LuLaO$_3$ (P3m1) by MACE-MPA-0+D3(BJ) (machine-learned potential) (remark: without LO-TO splitting) => ω$_{max}$(Γ) 548 cm-1
PbCr2SnO6 (P4mm) by DFT (LDA) => net magnetic moment μ 0.4 μ_B/atom
hexagonal Li$_2$Ca by DFT (PBEsol) => density ρ 1.100 g/cm^3, average nearest-neighbor distance 3.229 Å, lattice constant a 6.129 Å, lattice parameter c 10.01 Å, mean distance d$_{avg}$ of the 6 nearest atoms from the Li site 3.069 Å; vs measured: a = 6.248, c = 10.23 Å (C14)
K$_4$Sb$_3$ (Cmcm) by PBE+D3(BJ) => electronic DOS in a window of about ±0.4 eV centered on the Fermi energy 0.337 states/eV per atom
CaCd2Sb2 (P-3m1) by PET-OMAD-S (machine-learned potential) => volume 28 Å³ per atom; vs measured: volume = 28.44 Å³/atom (diffraction)
Mg2CdZnO4 (P3m1), P3m1 order with 30% unlike pairs by MACE-MPA-0+D3(BJ) (machine-learned potential) => enthalpy of formation -2.1 eV per atom
Al$_2$B$_4$N$_5$P (Cm), P = 1 GPa by DFT (LDA) => volume 11 Å³ per atom
α-B (R-3m) by HSE06+D3(BJ) => calculated minimum vertical band gap 2.502 eV; vs measured: B (amorphous): smallest direct gap = 1.38 eV (film, from spectral dependence of imaginary permittivity, optical constants)
ordered Hf$_{0.5}$Zr$_{0.5}$Si$_{0.5}$Ge$_{0.5}$Te$_4$, two-dimensional (2D) nanosheet, +2% uniaxial strain along the shortest lattice vector, other dimensions fixed by optB88-vdW => valence band maximum below the vacuum level 4.4 eV
GeSi2O6 (C222), -2.25% biaxial strain in the (001) plane by rigid-ion Morse (force field) => volume 15 Å³ per atom
In2Ga2SeTe3 (Fmm2), +3% biaxial strain in the (100) plane by DFT (PBE) => direction-averaged hole mass m$_h$ (harmonic mean) 0.400 m0, strain energy E$_s$ 5.174 meV per atom, average in-plane stress (σ$_{xx}$ + σ$_{yy}$)/2 (tensile > 0) 0.836 GPa
InN, +3% [0001] uniaxial strain, lateral dimensions fixed by GFN1-xTB (tight binding) => lowest ω$_{opt}$(Γ) (< 0 if imaginary) 69.85 cm-1
gray As, +2.4% [1$\bar{1}$00] uniaxial strain by PBE+D3(BJ) => volume 21 Å³ per atom; vs measured: unstrained As (R-3m): volume = 21.30 Å³/atom (4 K, diffraction)
MoCo2Al (Fm-3m) by PW91 (remark: doubtful) => volume 13 Å³ per atom
PbSiGe2 (Ima2), Ima2 order by PET-OMAD-S (machine-learned potential) => relative energy E$_{rel}$ (reference: P$\bar{4}$m2 ordering) 12.20 meV per atom
4H-Ag, +1.2% biaxial strain parallel to (0001) by DFT (LDA) => electronic DOS in a window of about ±0.2 eV centered on the Fermi energy 0.274 states/eV per atom, average electron speed at the Fermi level 13.46 10⁵ m/s
MoHfN$_2$ (P$\bar{6}$m2), +1.6% biaxial strain in (10$\bar{1}$0), no Poisson relaxation by DFT (PBEsol) => electronic DOS in a window of about ±0.2 eV centered on the Fermi energy 0.274 states/eV per atom, average electron speed at the Fermi level 2.348 10⁵ m/s, strain energy E$_s$ 12.49 meV per atom, average in-plane stress (σ$_{xx}$ + σ$_{yy}$)/2 (tensile > 0) 11.47 GPa
Sn$_3$C$_3$Si$_2$ (P3m1) by DFT (PBEsol) => volume 17 Å³ per atom
TaTiSi$_2$ (P$\bar{6}$m2), -3.6% biaxial strain in (010), no Poisson relaxation by DFT (PBE) => electronic DOS in a window of about ±0.2 eV centered on the Fermi energy 0.461 states/eV per atom, average electron speed at the Fermi level 5.963 10⁵ m/s
SnHfO$_4$ (Cmmm), +1% [001] uniaxial strain by revTPSS => calculated E$_g$ 2.2 eV
InBN$_2$ (P3m1) by SCAN => electron band mass 0.20 m0
Sn$_2$Ag$_3$Au$_3$ (Pmm2) by PET-MAD-S 1.6 (machine-learned potential) => enthalpy of formation 0.1 eV per atom
ordered PbGe$_{0.5}$Sn$_{0.5}$ (P3m1) by DFT (PBE) (remark: doubtful) => lattice parameter c 15.74 Å
Hf2ZrGeO8 (R3m) by DFT (PBE) => electron band mass 1.98 m0